SnS (Pnma), -1.5% biaxial strain in the (100) plane
functional: DFT-PBEsol
lattice constant a: 11.22 Å
unit-cell parameter b: 3.927 Å
c-axis length: 4.164 Å
ρ: 5.460 g cm⁻³
mean nearest-neighbour (NN) spacing: 2.628 Å
d_min(S–first shell): 2.628 Å
measured: SnS (Pnma): a = 11.4, b = 4.091, c = 4.21 Å (diffraction, on the paper's own axes); unstrained SnS (orthorhombic, Pnma): density 5.22 g/cm³ (298 K)

monoclinic Sc2AlGaO6 (Cm), (010) in-plane biaxial strain of +2.4%, no out-of-plane cell relaxation
functional: DFT-PBE
calculated band gap: 2.59 eV

RbOH (P21/m), +1.6% biaxial strain in the (001) plane
functional: DFT-PBE
atomic volume: 18.5 Å3/atom

monoclinic Lu2O3 (C2/m)
functional: PW91
total-energy difference E − E_Ia-3: 43.11 meV atom⁻¹